First-principles data

Formula & Symmetry & Case & expt. & Theory & Remark & Result \\
\hline
Al2 Cu4 Ni1(010) slab & Cm, No. 8 & 7.1 Å film & - & r²SCAN & - & density of states N(E) averaged over approximately E$_F$ ± 0.2 eV 0.363 states/eV per atom \\
Co1 Ge2 Zr2 & C2/m, No. 12 & - & - & HSE06 & - & density of states N(E) averaged over approximately E$_F$ ± 0.4 eV 0.448 states/eV per atom \\
Ga1 In1 N1 Sb1(100) slab & Pmn2$_1$, No. 31 & 11.5 Å film & - & HSE06 & - & calculated E$_g$^dir 0.853 eV \\
LiErNiSn & F-43m & - & - & HSE06 & - & maximum local spin moment 2.983 Bohr magnetons \\
beta-ZnP$_2$ & P2$_1$/c, No. 14 & - & band gap 1.6 eV (beta, monoclinic, exciton optical spectroscopy) & revPBE0 & - & calculated widest band gap in the vicinity of the Fermi level 2.196 eV; calculated E$_{gap}$ (HOMO-LUMO) 2.196 eV \\
Ti3IrRhIn3 & P3 & Co substituting for Rh, 1 in 6 & - & r²SCAN & - & unit-cell edge length a 7.293 angstrom; lattice parameter c 3.045 angstrom; mean distance between the dopant and its 11 nearest neighbours 2.747 angstrom; relative variation of the volume per atom -0.526 % \\
LiAuH2 & R-3m & (11-20) surface, 4.7 Å film & - & r²SCAN & - & ionization energy 5.2 eV \\
AuCu2In4 & - & (100) film, about 11 Å thick (on the ordered crystal's own axes) & - & HSE06 & - & workfunction 4.2 eV \\
Se4 Zr5 & I4/m, No. 87 & - & - & SOGGA11 & - & density of states N(E) averaged over approximately E$_F$ ± 0.4 eV 0.667 states/eV per atom \\
Cd3 Hg1 Te4 & Amm2, No. 38 & As dopant on a Te site (As$_\text{Te}$) (next to 4 Cd), 1 in 16 & Cd0.75Hg0.25Te (alloy, F-43m): optical gap 1.03 eV (film, electrodeposited, annealed at 300 C, optical absorption) & r²SCAN & - & calculated widest band gap in the vicinity of the Fermi level 0.585 eV; calculated E$_{gap}$ (HOMO-LUMO) 0.000 eV \\
Fe4 Ni8 Y1 & C2/m, No. 12 & neutral Fe on the Ni site (Fe$_\text{Ni}$) (14-fold site), 26-atom cell & - & N12 & - & density of states N(E) averaged over approximately E$_F$ ± 0.4 eV 1.104 states/eV per atom; degree of spin polarisation around E$_F$ -51.15 %; total spin moment per cell 28.49 Bohr magnetons; maximum local spin moment 2.605 Bohr magnetons \\
Al3 Ni1 Y3 Zn2 & P$\bar{6}$2m, No. 189 & - & - & LDA & - & density of states N(E) averaged over approximately E$_F$ ± 0.4 eV 0.671 states/eV per atom \\
Pd1 Sr2(001) slab & Pnma, No. 62 & 9.6 Å film & - & LDA & doubtful: it includes the strain energy of another functional's geometry & surface energy γ 0.8 J/m2 \\
Ge3 Si2 & Imm2, No. 44 & neutral Si self-interstitial (Si$_\text{i}$), 30-atom cell, Ge-rich & - & PET-OMat-S (machine-learned potential) & - & defect formation enthalpy ΔH$_f$ 3.3 eV \\
Al4 Ge2 La3 & C2/m, No. 12 & - & - & HISS+SOC & - & density of states N(E) averaged over approximately E$_F$ ± 0.2 eV 0.275 states/eV per atom \\
RhPCl2 & P3m1 & sheet, 3 layers & - & r2SCAN+D3(BJ) & - & cleaving energy 0.4 J/m2 \\
Au1 In3 Mg12 & P4/mmm, No. 123 & Tl dopant on an In site (Tl$_\text{In}$) (site 1 of 2), 1 in 6 & - & r2SCAN+SOC & - & density of states N(E) averaged over approximately E$_F$ ± 0.4 eV 0.399 states/eV per atom \\
HMgOF & Pmn21 & - & - & PBEsol+D3 & doubtful: it includes the strain energy of another functional's geometry & formation energy -2.5 eV/atom \\
IrCo2AgAl4 & R-3m & (11-20) surface, 6.3 Å film & - & r²SCAN & - & workfunction 4.9 eV \\
As3 Ba2 Pd3 & Immm, No. 71 & Ca dopant on a Ba site (Ca$_\text{Ba}$) (next to 8 As and 6 Pd), 1 in 8 & - & EV93 & - & density of states N(E) averaged over approximately E$_F$ ± 0.4 eV 0.362 states/eV per atom \\
Cd4 Hg1 Se1 Te4(100) slab & Imm2, No. 44 & 6.8 Å film & - & r²SCAN & - & surface energy γ 0.3 J/m2 \\
Eu1 Sn2 Zn2(100) slab & P4/nmm, No. 129 & 6.8 Å film & - & PBEsol & doubtful & density of states N(E) averaged over approximately E$_F$ ± 0.2 eV 1.079 states/eV per atom \\
Ge1 Sb1 Te3 & R$\bar{3}$, No. 148 & - & - & LDA & doubtful: the gap is so narrow that the bands may be crossed or inverted & calculated bandgap energy 0.1 eV \\
Mo10 Ta2 Ti3 W1 & Pmmm, No. 47 & - & - & EAM (force field) & - & S-wave velocity of the polycrystalline material 3.081 km s⁻¹; Debye temperature (elastic) 405.4 K \\